Computed values

Within GFN1-xTB (tight binding), Ga4PAs2Sb (Pm) (-3.6% biaxial strain in the (001) plane) is found to have a volume of 24 Å³ per atom.
Within WC, Pb3SnO (Pm-3m) is found to have a volume of 25 Å³ per atom.
Within r2SCAN, Sc2In3AlN6 (Pm) (uniaxially strained by -1% along [100]) is found to have a volume of 12 Å³ per atom.
Ti2TaCo6Al3 (Pmm2) was studied in PBEsol, where its volume equals 12 Å³ per atom.
Hf2N2O (Cmc21) was studied in SevenNet-0 (machine-learned potential), where its volume equals 20 Å³ per atom.
Within PET-OMAD-S+D3(BJ) (machine-learned potential), ordered In0.5Al0.5N (Pmc21) is found to have a volume of 13 Å³ per atom.
Within r2SCAN, LaSc2AlO6 (Pmn21) is found to have a volume of 12 Å³ per atom.
Within MS2, Ta (Im-3m) is found to have a volume of 18 Å³ per atom. Measurements on Ta (Im-3m) find a volume of 18.01 Å³/atom (diffraction).
ScBa2NbO6 (Amm2) was studied in MACE-MPA-0 (machine-learned potential), where its volume equals 15 Å³ per atom.
Within PBEsol, alpha-Fe is found to have a volume of 11 Å³ per atom. In experiments on it, the volume is 11.77 Å³/atom (300 K, diffraction).
Within vdW-DF-cx, Ag2TlSe2 (I4/mmm) is found to have a volume of 24 Å³ per atom.
Within PET-OMat-S (machine-learned potential), ordered Ta0.5Nb0.5 (Cmmm) is found to have a volume of 18 Å³ per atom.
TaTiRu3Co3 (P4mm) (under biaxial strain of -2% in the (001) plane) was studied in PET-OMat-S (machine-learned potential), where its volume equals 13 Å³ per atom.
ordered KIn1.5Ga1.5 (R3m) was studied in PW91, where its volume equals 28 Å³ per atom.
Within PBEsol, CSi3 (P3m1) (uniaxially strained by -1.2% along [0001]) is found to have a volume of 14 Å³ per atom.
ordered HgSe0.4Te0.6 (R-3m) was studied in LDA, where its volume equals 25 Å³ per atom.